Simulation summary

Measurements on unstrained HfPtSi (Pnma) find a volume of 15.91 Å³/atom (diffraction). With r²SCAN, we obtain for orthorhombic HfPtSi (Pnma, orthorhombic) (+1.5% biaxial strain parallel to (001)) a V/N of 16.3 Å^3/atom. With PET-MAD-S 1.6 (machine-learned potential), we obtain for trigonal InGaPSb (P3m1, trigonal) (remark: without LO-TO splitting) a top zone-centre optical mode of 325 cm^-1. With LAK, we obtain for Ta2Nb2CN3 (Cm) (+3% uniaxial strain along [100]) a DOS near E$_F$ (about ±0.2 eV) of 0.300 states/eV per atom. Calculations on tetragonal SiO$_2$ (I4/mmm, tetragonal) (+0.5% biaxial strain parallel to (001)) with r²SCAN yield a (001) out-of-plane strain of -0.456 %. Calculations on YScAlN3 (Cm) (+3% uniaxial strain along [010]) with GGA-PBEsol yield a direction-averaged hole mass m$_h$ (harmonic mean) of 0.421 m_e, an elastic strain energy of 8.614 meV atom⁻¹ and an applied uniaxial stress (σ > 0 for tension) of 8.016 GPa. With SevenNet-l3i5 (machine-learned potential), we obtain for MgTiO3 (P4mm) a lowest zone-center optical phonon frequency (negative if imaginary) of 101.3 cm^-1. With GFN1-xTB (tight binding), we obtain for orthorhombic B$_5$N$_2$P$_3$ (Imm2, orthorhombic) a theoretical bandgap of 2.12 eV. Calculations on orthorhombic Al$_2$O$_3$ (Pbcn, orthorhombic) with r²SCAN yield a direction-averaged hole mass m$_h$ (harmonic mean) of 1.065 m_e. Calculations on orthorhombic HfTi$_3$C$_2$N$_2$ (Pmm2, orthorhombic) (uniaxial strain ∥ [010]: -3%) with PET-OMAD-S (machine-learned potential) yield a V/N of 10.0 Å^3/atom. With rev-vdW-DF2, we obtain for monoclinic Ge$_4$SSe$_3$ (Pm, monoclinic) a lattice constant a of 4.390 angstrom, a cell parameter along the b axis of 3.838 angstrom, a unit cell dimension c of 10.91 angstrom, a crystal density of 5.056 g/cm3, a mean nearest-neighbour distance of 2.541 angstrom and a conventional unit cell angle β of 90.31 °. Calculations on Mn4N (P-43m) with LAK (remark: doubtful) yield a DOS near E$_F$ (about ±0.2 eV) of 1.060 states/eV per atom. With HSE06@PBE, we obtain for a sheet of InGaSSe (+1.2% in-plane uniaxial strain perpendicular to the shortest lattice vector) (remark: doubtful) an IP of 6.57 eV. With GGA-PBE, we obtain for orthorhombic TaMoRhCo (Pmmm, orthorhombic) (external pressure of 7.5 GPa) a lattice constant a of 3.832 angstrom, a cell parameter along the b axis of 3.876 angstrom, a unit cell dimension c of 3.788 angstrom, a crystal density of 12.95 g/cm3, a mean nearest-neighbour distance of 2.694 angstrom and a Mo-site bond length averaged over the 12 nearest neighbours of 2.710 angstrom. Experiment gives GaP0.5As0.5 (alloy, F-43m) a smallest direct gap of 2.04 eV (polycrystal, 1e+17 carriers per cm³, 300 K, electroreflectance). With PBE0, we obtain for CuAu-ordered Ga2PAs (P-4m2) a theoretical minimum vertical band gap of 2.671 eV. Calculations on rhombohedral NaLiSb$_2$F$_{12}$ (R$\bar{3}$m, rhombohedral) with GGA-PBEsol yield an E$_f$ of -2.54 eV per atom. Calculations on orthorhombic Pb$_2$TiSnO$_6$ (Pmm2, orthorhombic) (-0.75% biaxial strain parallel to (001)) with SevenNet-l3i5 (machine-learned potential) yield a V/N of 13.9 Å^3/atom. With GGA-PBEsol, we obtain for TaNbMoP3 (P3m1) (+1% biaxial strain in the (0001) plane) a DOS near E$_F$ (about ±0.2 eV) of 0.371 states/eV per atom, an elastic strain energy of 2.553 meV atom⁻¹ and a ⟨σ$_∥$⟩ (tension positive) of 2.920 GPa. Calculations on W2Mo2Se3Te5 (P3m1) with r²SCAN (remark: doubtful: it includes the strain energy of another functional's geometry) yield an E$_f$ of -0.34 eV per atom. With rev-vdW-DF2, we obtain for rhombohedral MoSn$_2$S$_6$ (R$\bar{3}$, rhombohedral) a V/N of 21.6 Å^3/atom. With GGA-PBEsol, we obtain for SiGe (Imm2) (+0.8% uniaxial strain along [100]) (remark: doubtful: the gap is so narrow that the bands may be inverted) a CBM effective mass of 0.27 m_e. With r²SCAN, we obtain for trigonal HfNb$_2$CN$_2$ (P3m1, trigonal) an E$_f$ of -1.25 eV per atom. Calculations on cubic Mn$_3$ZnN (Pm$\bar{3}$m, cubic) with r²SCAN (remark: not the ground state) yield a net spin moment of 1.89 μB/atom. With PET-OMat-S (machine-learned potential), we obtain for monoclinic V$_3$CN$_2$ (C2/m, monoclinic) an E$_f$ of -0.85 eV per atom. With GGA-PBE, we obtain for Zr2GeSiO8 (I-4) (+0.8% uniaxial strain along [100]) a theoretical bandgap of 3.92 eV.